DFT results

SevenNet-0+D3(BJ) (machine-learned potential) run on Lu1 O7 Sc1 Ti2 in C2 finished: bulk modulus = 128 GPa
Hartree-Fock run on Ag2 Cu1 F6 Ga1 in C2/m finished: calculated band gap = 11.78 eV
MACE-MPA-0 (machine-learned potential) run on Mg2 Sn1 Te5 Zn2 in Imm2 finished: lowest optical phonon at the zone centre (negative if imaginary) = 16.93 cm⁻¹
Stillinger-Weber (force field) run on Cd4S2SeTe in I-42m finished: elastic constant C44 = 36.32 GPa, Poisson's ratio (Hill average) = 0.256, longitudinal speed of sound in a polycrystal = 4.216 km/s, transverse speed of sound in a polycrystal = 2.416 km/s, elastic Debye temperature = 264.2 K
SevenNet-l3i5 (machine-learned potential) run on Hf1 Li4 O6 Pt1 in C2 finished: shear modulus (Hill average) = 38.91 GPa, Young's modulus (Hill average) = 101.4 GPa, highest zone-centre vibration of the computed cell = 583.7 cm⁻¹, energy of mixing from Li2PtO3 and Li2HfO3 in the C2/m structure = 7.490 meV/atom, Poisson's ratio (Hill average) = 0.302, longitudinal speed of sound in a polycrystal = 4.455 km/s
r2SCAN meta-GGA run on In4GaAsSb4 in Imm2, at 6 GPa finished: lowest optical phonon at the zone centre (negative if imaginary) = 20.46 cm⁻¹
GGA-PBEsol run on Ag1 In1 La1 Mg1 in F4̄3m finished: volume = 24.0 Å³/atom
r2SCAN meta-GGA run on LaYO4 in P1, +4.5% biaxial strain in the (010) plane, other dimensions held (remark: without LO-TO splitting) finished: highest zone-center phonon = 828 cm-1
r2SCAN meta-GGA run on Bi1 Sb1 Tl2 in I4̄2d finished: density = 7.811 g/cm³, mean distance to the nearest neighbour = 2.927 Å, lattice constant a = 6.807 Å, lattice constant c = 13.57 Å, mean distance from the Tl site to its 4 nearest neighbours = 2.945 Å
r2SCAN meta-GGA run on Mg5 Se3 Te3 Zn1 in R3 finished: static dielectric constant = 7.6
M08-HX run on O5 S1 Sc2 Sr3 in P4/mmm, +0.75% isotropic strain within the (001) plane finished: calculated band gap = 6.85 eV
HSE06 hybrid DFT run on hexagonal InFeO₃, at 3 GPa (remark: not the ground state; without LO-TO splitting) finished: highest zone-center phonon = 677 cm-1
GGA-PBEsol run on Ca1 La1 Ru2 Sn2 in P4mm, +4.5% biaxial strain in (001), no Poisson relaxation (remark: without LO-TO splitting) finished: highest zone-center phonon = 183 cm-1
r2SCAN meta-GGA run on As2 Au1 Ge1 in C2/m, at 10 GPa finished: longest distance from Ge to its first shell of neighbours = 2.673 Å, change in volume = -10.29 %
HSE06 hybrid DFT run on TiNi4Cu in F-43m finished: bulk modulus = 195 GPa
MACE-MPA-0 (machine-learned potential) run on Al1 Ca1 In1 Te4 in P4/nbm finished: volume = 34.4 Å³/atom
PET-OMAD-S+D3(BJ) (machine-learned potential) run on ordered Cd₀.₆Hg₀.₄Se in R3m finished: lowest optical phonon at the zone centre (negative if imaginary) = 15.75 cm⁻¹
HSE06 hybrid DFT run on Ag5 Ca1 Si1 in P4/mmm, cell parameters taken from CaPd₅Si finished: density of states within about 0.2 eV of the Fermi level = 0.305 states/eV per atom
GGA-PBEsol run on delafossite LaCuO₂ finished: lowest optical phonon at the zone centre (negative if imaginary) = 114.2 cm⁻¹
GGA-PBEsol run on Cl6 K1 Rb2 Tl1 in R3̄ (remark: without LO-TO splitting) finished: highest zone-center phonon = 251 cm-1
GGA-PBEsol run on Zr2AsPTeSe in Cm finished: highest zone-centre vibration of the computed cell = 322.3 cm⁻¹, energy of mixing from Zr2As2TeSe and Zr2P2TeSe in the Imm2 structure = 0.042 meV/atom
rVV10 run on galena (PbS) in Fm-3m, -1.5% uniaxial strain along [110] (remark: without LO-TO splitting) finished: highest zone-center phonon = 74 cm-1 [lab value: unstrained PbS (Fm-3m): highest zone-centre phonon = 65.04 cm⁻¹ (300 K, zone-centre TO phonon)]
DFT-LDA run on Ba6Bi2SbBr3 in C2/m finished: calculated band gap = 0.82 eV
HSE06 hybrid DFT run on Al3 In1 P2 Sb2 in Cm, +2% isotropic strain within the (001) plane finished: lattice constant a = 14.03 Å, lattice constant b = 4.274 Å, lattice constant c = 7.165 Å, density = 3.945 g/cm³, mean distance to the nearest neighbour = 2.483 Å, shortest distance from Al to its first shell of neighbours = 2.389 Å